According to HSE06, molybdenum(IV) bromide (MoBr₄) (space group C2/m) has a computed widest band gap in the vicinity of the Fermi level of 1.024 eV, a computed HOMO-LUMO gap of 1.024 eV and a maximum local spin moment of 0.898 μ_B.

At the HSE06 level, Cu at the Mg position (Cu_Mg) in magnesium aluminium oxide spinel (space group Fd3̄m) (1 in 8) (remark: doubtful) shows a computed widest band gap in the vicinity of the Fermi level of 3.293 eV.

In the lab, undoped Bi4Pb7Se13 (monoclinic, C2/m) shows a band gap of 0.29 eV. According to HSE06, a neutral Se-on-Bi antisite (Se_Bi) (site 1 of 2) in Bi₄Pb₇Se₁₃ (space group P1̄) (48-atom cell) has a computed widest band gap in the vicinity of the Fermi level of 0.318 eV and a computed HOMO-LUMO gap of 0.000 eV.

At the BEEF-vdW level, As at the Se position (As_Se) (next to 3 Hf) in PtHf₂S₄Se₂ (space group P3m1) (7.14% As) (remark: doubtful: it relaxed to a cell whose proportions differ from the given one's by over 8%) shows a computed widest band gap in the vicinity of the Fermi level of 0.228 eV and a computed HOMO-LUMO gap of 0.000 eV.

At the r2SCAN level, In at the Tl position (In_Tl) in Tl₂CaO₄ (space group Cmcm) (1 in 12) shows a computed widest band gap in the vicinity of the Fermi level of 0.494 eV and a computed HOMO-LUMO gap of 0.494 eV.

According to PBEsol, Si substituting for As in RuAsTe (space group P-1) (1 in 12) has a computed widest band gap in the vicinity of the Fermi level of 0.821 eV and a computed HOMO-LUMO gap of 0.000 eV.

At the HSE06+SOC level, a neutral Nb interstitial (Nbᵢ) in NbSeBr₃ (space group P2/c) (40-atom cell) (remark: doubtful) shows a computed widest band gap in the vicinity of the Fermi level of 0.972 eV and a computed HOMO-LUMO gap of 0.972 eV.

According to HISS, Bi₂Ca₂O₇ (space group Imma) has a computed widest band gap in the vicinity of the Fermi level of 2.518 eV and a computed HOMO-LUMO gap of 2.518 eV.

According to HSE06, S at the O position (S_O) in scandium oxide fluoride (ScOF) (space group Pnma) (1 in 16) has a computed widest band gap in the vicinity of the Fermi level of 5.644 eV and a computed HOMO-LUMO gap of 5.644 eV.

According to r2SCAN+D3(BJ), Sb at the Bi position (Sb_Bi) (site 1 of 2) in Bi₂Sr₂O₇ (space group Imma) (1 in 8) has a computed widest band gap in the vicinity of the Fermi level of 0.886 eV and a computed HOMO-LUMO gap of 0.886 eV.

In the lab, undoped Ti2Sr3O7 (layered perovskite, I4/mmm) shows a band gap of 3.2 eV. According to HISS, S at the O position (S_O) (site 1 of 3) in Ruddlesden–Popper Ti₂Sr₃O₇ (space group I4/mmm) (1 in 28) has a computed widest band gap in the vicinity of the Fermi level of 3.456 eV and a computed HOMO-LUMO gap of 3.456 eV.

Experimentally, undoped LiNbO3 (trigonal, R3c) has a band gap of 4.2 eV (single crystal). According to HSE06, Ni at the Li position (Ni_Li) in ilmenite-type lithium metaniobate (1 in 8) has a computed widest band gap in the vicinity of the Fermi level of 4.237 eV, a computed HOMO-LUMO gap of 0.000 eV, a total magnetization of the cell of 1 μ_B and a maximum local spin moment of 1.576 μ_B.

Experiment gives TiO2 (Pbcn) a band gap of 3.18 eV (powder, nanostructure, valence-loss EELS and UV-VIS diffuse reflectance). According to r2SCAN, Ge at the Ti position (Ge_Ti) in columbite titanium(IV) oxide (1 in 8) has a computed widest band gap in the vicinity of the Fermi level of 2.804 eV and a computed HOMO-LUMO gap of 2.804 eV.

According to r2SCAN+rVV10, AgNa₂P (space group Cmcm) has a computed widest band gap in the vicinity of the Fermi level of 0.956 eV and a computed HOMO-LUMO gap of 0.956 eV.

When undoped Ga2O3 (α, corundum, R-3c) is measured, the band gap is 5.1 eV. At the HISS level, As at the Ga position (As_Ga) in α-gallium sesquioxide (1 in 16) shows a computed widest band gap in the vicinity of the Fermi level of 3.611 eV and a computed HOMO-LUMO gap of 3.611 eV.

According to EV93, RbTlI2 (space group R3m) has a computed widest band gap in the vicinity of the Fermi level of 3.457 eV and a computed HOMO-LUMO gap of 3.457 eV.

At the HSE06 level, a neutral Ga-on-P antisite (Ga_P) (site 3 of 3) in Al₂Ga₂NP₃ (space group P1) (32-atom cell) shows a computed widest band gap in the vicinity of the Fermi level of 0.336 eV and a computed HOMO-LUMO gap of 0.336 eV.

At the DD-RSH-CAM level, In at the Ti position (In_Ti) in rubidium hexabromotitanate(IV) (Rb₂TiBr₆) (space group Fm3̄m) (1 in 4) shows a computed widest band gap in the vicinity of the Fermi level of 2.885 eV and a maximum local spin moment of 0.088 μ_B.

At the SCAN0 level, Pb₇S₅SeTe (space group Cm) shows a computed widest band gap in the vicinity of the Fermi level of 1.565 eV and a computed HOMO-LUMO gap of 1.565 eV.

According to HSE06+D3(BJ), a neutral S vacancy defect (Vac_S) (site 6 of 9) in Sn₄TiS₉Se (space group P1) (30-atom cell) has a computed widest band gap in the vicinity of the Fermi level of 0.787 eV and a computed HOMO-LUMO gap of 0.787 eV.

Measurements on undoped MgSiO3 (enstatite, Pbca) find a band gap of 8.8 eV (300 K, normal-incidence specular reflectance). According to DD-r2SCANH, H at the O position (H_O) (4-fold site) in magnesium metasilicate perovskite (1 in 24) has a computed widest band gap in the vicinity of the Fermi level of 5.232 eV, a computed HOMO-LUMO gap of 3.506 eV, a total magnetization of the cell of 1 μ_B and a maximum local spin moment of 0.122 μ_B.

According to HSE06, a neutral Zn vacancy in a sheet of PbZnTe2 (36-atom cell) has a computed widest band gap in the vicinity of the Fermi level of 1.635 eV and a maximum local spin moment of 0.136 μ_B.

According to HISS, Sn at the Si position (Sn_Si) in silicon(IV) sulfide (SiS₂) (space group P2₁/c) (1 in 12) has a computed widest band gap in the vicinity of the Fermi level of 4.327 eV and a computed HOMO-LUMO gap of 4.327 eV.

As measured, undoped ZnGeP2 (I-42d) has a band gap of 2.2 eV. At the HSE06 level, Se at the Ge position (Se_Ge) in chalcopyrite-type zinc germanium diphosphide (25% Se) shows a computed widest band gap in the vicinity of the Fermi level of 0.292 eV and a computed HOMO-LUMO gap of 0.292 eV.

At the HSE06 level, AgYS₂ (space group C2/m) shows a computed widest band gap in the vicinity of the Fermi level of 3.041 eV and a computed HOMO-LUMO gap of 3.041 eV.

At the r2SCAN level, Ba2CuO2F (space group R-3m) shows a computed widest band gap in the vicinity of the Fermi level of 2.537 eV and a computed HOMO-LUMO gap of 2.537 eV.

According to MS-B86bl, a neutral S-on-Ga antisite (S_Ga) (site 1 of 2) in GaIn₂Se₂S (space group P3m1) (36-atom cell) has a computed widest band gap in the vicinity of the Fermi level of 0.495 eV and a computed HOMO-LUMO gap of 0.032 eV.

At the HSE06+D3(BJ) level, Cl at the Te position (Cl_Te) (site 2 of 2) in Mo₄S₅SeTe₂ (space group Pm) (1 in 4) shows a computed widest band gap in the vicinity of the Fermi level of 0.512 eV and a computed HOMO-LUMO gap of 0.000 eV.

At the r2SCAN+D3(BJ) level, AlIn₇Sb₈ (space group Amm2) shows a computed widest band gap in the vicinity of the Fermi level of 0.352 eV and a computed HOMO-LUMO gap of 0.352 eV.

At the PBEsol level, a neutral In interstitial in InAl5As5Sb (space group Cm) (36-atom cell) shows a computed widest band gap in the vicinity of the Fermi level of 0.725 eV and a computed HOMO-LUMO gap of 0.000 eV.

According to PBEsol, As at the Mo position (As_Mo) (site 2 of 2) in Mo₂Zn₃O₉ (space group P2₁/m) (1 in 4) has a computed widest band gap in the vicinity of the Fermi level of 2.905 eV and a computed HOMO-LUMO gap of 0.000 eV.

As measured, undoped HfO2 (amorphous) has a band gap of 5.7 eV (electron energy loss spectroscopy). According to DSH, Bi at the Hf position (Bi_Hf) in t-hafnium(IV) oxide (1 in 16) has a computed widest band gap in the vicinity of the Fermi level of 3.648 eV, a computed HOMO-LUMO gap of 2.037 eV, a total magnetization of the cell of 1 μ_B and a maximum local spin moment of 0.171 μ_B.